DFT results

crystal & symmetry & theory & remark & result & measured \\
\hline
SbF$_{3}$ & Ama2 & optB86b-vdW & - & formation energy per atom -2.40 eV per atom & formation enthalpy -915.5 kJ/mol (orthorhombic, 298 K) \\
Mg2Sn2As3P & C2 & r2SCAN & - & κ$_{lat}$ along the a axis at 300 K from the phonon Boltzmann equation in r2SCAN 13.81 W m-1 K-1; κ$_{L}$ along b at 300 K (r2SCAN, phonon BTE) 12.34 W m-1 K-1; r2SCAN BTE lattice thermal conductivity along c at 300 K 11.85 W m-1 K-1; phonon mean free path at 50% cumulative lattice thermal conductivity at 300 K (BTE, r2SCAN) 215.2 nm; r2SCAN-BTE orientationally averaged lattice thermal conductivity at 300 K in the isotopically pure limit 13.03 W m-1 K-1; four-phonon scattering fraction for heat-carrying modes at 300 K from the Boltzmann transport equation with r2SCAN 8.6 % & - \\
Pd2MnSn & Fm-3m & r2SCAN & - & cell volume per atom 16.3 Å^3/atom & volume 16.25 Å³/atom (diffraction) \\
CdAg$_{2}$SiS$_{4}$(010) slab & Pc & r2SCAN & - & E$_{vac}$ − E$_{VBM}$ 5.95 eV & - \\
ordered ZnTe$_{0.75}$Se$_{0.25}$(100) slab & P$\bar{4}$3m & r2SCAN & - & surface energy per unit area 0.45 J/m2 & - \\
CoFe$_{4}$B$_{2}$P & I4/mcm & r2SCAN & - & cell volume per atom 9.4 Å^3/atom & - \\
Dy2NiAs2 & P63/mmc & r2SCAN & - & cell volume per atom 20.4 Å^3/atom & - \\
SrIn2Se4 & Fddd & r2SCANh & without LO-TO splitting & highest optical phonon frequency at Γ 252 cm⁻¹ & - \\